{"formula": "AlGaO3", "sg": "Cm", "case": "-3% equibiaxial strain in (001)", "xc": "mBJ", "electron effective mass m* [mₑ]": 0.40}
{"formula": "FeTiI6", "sg": "R3", "xc": "LDA+U", "remark": "doubtful", "electron effective mass m* [mₑ]": 0.88}
{"formula": "Bi4O4Cl3Br", "sg": "Amm2", "case": "+3% equibiaxial strain in (001)", "xc": "PBE+D3(BJ)", "electron effective mass m* [mₑ]": 0.40}
{"formula": "Al2GaP3", "sg": "P3m1", "case": "-2.4% equibiaxial strain in (0001)", "xc": "RPBE", "electron effective mass m* [mₑ]": 0.33}
{"formula": "monoclinic ZrO2", "sg": "P21/c", "case": "-2.25% biaxial strain in the (010) plane, other dimensions held", "xc": "LDA", "remark": "doubtful", "electron effective mass m* [mₑ]": 1.31}
{"formula": "ZrHf2Se6", "case": "2D slab", "xc": "GLLB-SC", "electron effective mass m* [mₑ]": 0.36}
{"formula": "Sr2TiHfO6", "sg": "I4/m", "xc": "PBE", "remark": "doubtful", "electron effective mass m* [mₑ]": 0.82}
{"formula": "SiSbAsO7", "sg": "P63", "case": "+0.8% equibiaxial strain in (11-20)", "xc": "PBE", "electron effective mass m* [mₑ]": 0.50}
{"formula": "BiSbTe3", "case": "sheet", "xc": "PBEsol", "electron effective mass m* [mₑ]": 0.09}
{"formula": "β-GaSe", "sg": "P63/mmc", "case": "at 1 GPa", "xc": "r²SCAN+D3(BJ)", "electron effective mass m* [mₑ]": 0.34, "experiment": "GaSe (hexagonal, P63/mmc) at ambient pressure: electron mass = 0.5 m_e (in the basal plane)"}
{"formula": "Mg5S3Se2", "sg": "R3m", "xc": "r²SCAN", "electron effective mass m* [mₑ]": 0.25}
{"formula": "SnZnO3", "sg": "R3c", "case": "+0.75% [0001] uniaxial strain", "xc": "PBE", "electron effective mass m* [mₑ]": 0.17}
{"formula": "MgZn6O7", "sg": "C2/m", "xc": "r²SCAN", "electron effective mass m* [mₑ]": 0.23}
{"formula": "Ga5P2As3", "sg": "Cm", "xc": "PBEsol", "electron effective mass m* [mₑ]": 0.06}
{"formula": "CSiO4", "sg": "I41md", "case": "-1.2% [110] uniaxial strain", "xc": "PBEsol+D3", "electron effective mass m* [mₑ]": 0.51}
{"formula": "TiZrPb2O6", "sg": "Cm", "xc": "PBE", "remark": "doubtful", "electron effective mass m* [mₑ]": 0.81}
{"formula": "LaScAl2O6", "sg": "I-42m", "case": "at 1.5 GPa", "xc": "SCAN", "electron effective mass m* [mₑ]": 1.24}
{"formula": "LiAsO3", "sg": "R-3c", "case": "+1.5% equibiaxial strain in (0001)", "xc": "RPBE", "electron effective mass m* [mₑ]": 0.45}
{"formula": "ZnMg6O7", "sg": "R-3m", "case": "+1.2% equibiaxial strain in (0001)", "xc": "PBE", "electron effective mass m* [mₑ]": 0.40}
{"formula": "ScMgKN2", "sg": "P-4m2", "case": "at 3 GPa", "xc": "mBJ", "electron effective mass m* [mₑ]": 0.52}
{"formula": "SnHfSr2O6", "sg": "P4/m", "xc": "TPSS", "remark": "doubtful", "electron effective mass m* [mₑ]": 0.37}
{"formula": "Os4GeSi3", "sg": "R3", "case": "-3% equibiaxial strain in (11-20)", "xc": "PBEsol", "remark": "doubtful: the gap is so narrow that the bands may be inverted", "electron effective mass m* [mₑ]": 0.78}
{"formula": "In3GaP4", "sg": "Pmm2", "xc": "PBEsol", "electron effective mass m* [mₑ]": 0.06}
{"formula": "GeSi5N8", "sg": "Pm", "xc": "PBE", "electron effective mass m* [mₑ]": 0.46}
{"formula": "MnTlF3", "sg": "Pm-3m", "case": "+2.25% [001] uniaxial strain", "xc": "PBEsol+U", "electron effective mass m* [mₑ]": 0.46}
{"formula": "ZrHf2S5Se", "sg": "P3m1", "case": "+1.5% (0001) biaxial strain, out-of-plane dimension fixed", "xc": "PBE+D3(BJ)", "electron effective mass m* [mₑ]": 0.73}
{"formula": "open-framework Si (Si24)", "xc": "r²SCAN+rVV10", "electron effective mass m* [mₑ]": 0.29, "experiment": "Si (Fd-3m): electron mass = 0.26 mₑ (a conductivity mass)"}
{"formula": "AlGa3N4", "sg": "Amm2", "case": "-1% [010] uniaxial strain", "xc": "PBE", "electron effective mass m* [mₑ]": 0.21}
{"formula": "Ga3In5Se6S2", "sg": "P3m1", "case": "+0.8% [0001] uniaxial strain", "xc": "PBE+D3(BJ)", "electron effective mass m* [mₑ]": 0.10}
{"formula": "O3-CoNaO2", "sg": "R-3m", "case": "at 20 GPa", "xc": "PBE", "remark": "doubtful", "electron effective mass m* [mₑ]": 1.15}
{"formula": "WO2Cl2", "sg": "Pmc21", "case": "-3% [100] uniaxial strain", "xc": "LDA", "remark": "doubtful", "electron effective mass m* [mₑ]": 0.66}
{"formula": "Zr2GeSiO8", "sg": "I-4", "case": "-3.6% strain along [001], no Poisson relaxation", "xc": "PBE", "electron effective mass m* [mₑ]": 1.74}